* Y3Ni2Ag in P4/mmm: HSE06 elastic constant C33 132.1 GPa, elastic constant C44 29.14 GPa, Poisson's ratio (Hill average) 0.300, longitudinal speed of sound in a polycrystal 4.391 km/s, transverse speed of sound in a polycrystal 2.345 km/s, elastic Debye temperature 283.6 K
* Zr5Mo in C2/m, monoclinic, +2.4% biaxial strain parallel to (001), zero out-of-plane strain: PBEsol density of states within about 0.2 eV of the Fermi level 1.369 states/eV per atom, energy relative to the unstrained cell 17.50 meV/atom, mean in-plane stress, positive in tension 5.301 GPa
* chalcopyrite copper gallium sulfide in I-42d, tetragonal: PET-OMAD-S (machine-learned potential) shear modulus (Hill average) 33.96 GPa, Young's modulus (Hill average) 89.67 GPa, elastic constant C11 110.1 GPa, elastic constant C12 69.49 GPa, elastic constant C13 70.04 GPa, elastic constant C33 109.2 GPa
* Pd5Ag3 in Cmmm, orthorhombic, uniaxial [010] strain of +1.6%, laterally clamped: r2SCAN mean distance to the nearest neighbour 2.787 Å, shortest distance from Ag to its first shell of neighbours 2.782 Å, longest distance from Ag to its first shell of neighbours 2.872 Å
* dititanium nitride in P-3m1, trigonal: GFN1-xTB (tight binding) lowest optical phonon at the zone centre (negative if imaginary) 174.3 cm⁻¹
* TaAlAg4 in F-43m, cubic: mBEEF volume 17.5 Å³ per atom
* BeO in P42/mnm, +3% biaxial strain in the (110) plane: r2SCAN lowest optical phonon at the zone centre (negative if imaginary) 198.4 cm⁻¹, mean electronic relative permittivity 2.895, long-wavelength refractive index (mean over directions) 1.701 [observed: unstrained BeO (P63mc): electronic permittivity 2.93 (infrared Lorentz oscillator parameter); unstrained BeO (hexagonal, P63mc): refractive index 1.72 (at 589 nm)]
* SiTe2 in Ibam: rVV10 highest zone-centre vibration of the computed cell 379.8 cm⁻¹
* SrCd2PbTeSe3 in Pm: PBEsol formation energy -0.81 eV per atom
* CSi3 in R-3m, rhombohedral: MACE-MPA-0 (machine-learned potential) lowest optical phonon at the zone centre (negative if imaginary) 97.19 cm⁻¹
* CaCo2SiGe in I4mm: r2SCAN resistivity from phonons at 300 K (in the basal plane) 15.86 μΩ cm, resistivity from phonons at 300 K (along c) 8.915 μΩ cm, electron-phonon coupling constant λ 0.173, electrons' mean free path at 300 K 14.27 nm
* Sc3B4 in Immm, orthorhombic: PET-OMAD-S (machine-learned potential) (remark: without LO-TO splitting) highest zone-center phonon frequency 758 cm⁻¹
* CaIn2Se4 in I422, tetragonal: optB88-vdW formation energy -0.95 eV per atom
* ordered MnSe0.125Te0.875 in P3m1, trigonal: PBEsol (remark: not the ground state) formation energy 0.13 eV per atom
* InAlAsSb in Pmm2, orthorhombic, (100) biaxial strain, ε = -2.4%: PBEsol on HSE06 bands+SOC electron mobility at 300 K (mean over directions) 1956 cm²/(V s), electron mobility at 300 K (in the strained plane, on average) 1927 cm²/(V s), electron mobility at 300 K (normal to the strained plane) 2015 cm²/(V s), hole mobility at 300 K (mean over directions) 811.2 cm²/(V s), hole mobility at 300 K (in the strained plane, on average) 947.9 cm²/(V s), hole mobility at 300 K (normal to the strained plane) 537.8 cm²/(V s)
* krypton in P6_3/mmc, hexagonal: vdW-DF3-opt1 volume 42.2 Å³ per atom
* BaAlZn2 in Fm-3m, cubic: WC formation energy -0.04 eV per atom
* PbSi3 in C2/m: PBEsol lowest optical phonon at the zone centre (negative if imaginary) 25.36 cm⁻¹
* Sr2MgSb2 in Cmc21, -2.4% uniaxial strain along [001], other dimensions held: HSE06 theoretical smallest direct gap 1.548 eV, energy relative to the unstrained cell 2.339 meV/atom, uniaxial stress, positive in tension -0.907 GPa
* In4PAsSb2 in R3m, rhombohedral: PBEsol shear modulus (Hill average) 22.35 GPa, Young's modulus (Hill average) 58.30 GPa, elastic constant C11 82.36 GPa, elastic constant C12 35.91 GPa, elastic constant C13 29.39 GPa, elastic constant C33 92.37 GPa
* Nb3MoW in Cmcm, orthorhombic: PET-OMAD-S (machine-learned potential) transverse speed of sound in a polycrystal 2.218 km/s, elastic Debye temperature 291.6 K
* GaB2N2As in P3m1, trigonal: r2SCAN+rVV10 density 4.712 g/cm³, mean distance to the nearest neighbour 1.859 Å, lattice constant a 2.646 Å, lattice constant c 22.59 Å, mean distance from the As site to its first shell of neighbours 2.744 Å
* CsRbLi3Br5 in Cm, monoclinic: HSE06 formation energy -1.81 eV per atom
* LuZnNO in P4/mmm: PBEsol formation energy -1.65 eV per atom
* TaIrGa5 in P4/mmm, tetragonal: PET-OMat-S (machine-learned potential) formation energy -0.19 eV per atom
* BaTaO3 in Pm-3m, cubic: r2SCAN theoretical band gap 0.00 eV
* Fe6ZnGe in P4/mmm, tetragonal, (001) biaxial strain, ε = +0.8%: PBEsol lowest optical phonon at the zone centre (negative if imaginary) 160.2 cm⁻¹
* rhombohedral KNbO3 in R3m, +1.6% biaxial strain in the (11-20) plane: AM05 volume 13.2 Å³ per atom [observed: unstrained KNbO3 (P4mm): volume 12.98 Å³/atom (diffraction)]
* Ti3Ru in Immm, +2% biaxial strain in the (001) plane: HSE06 theoretical band gap 0.00 eV
* Cu3S2 in R32, rhombohedral, cell parameters taken from Pd3S2: HSE03 theoretical band gap 0.00 eV
* Lu4SnC2Sb in P-6m2, hexagonal: HSE12s density of states within about 0.2 eV of the Fermi level 0.231 states/eV per atom
* YZrN2 in R-3m: r2SCAN resistivity at 300 K 13.9 μΩ cm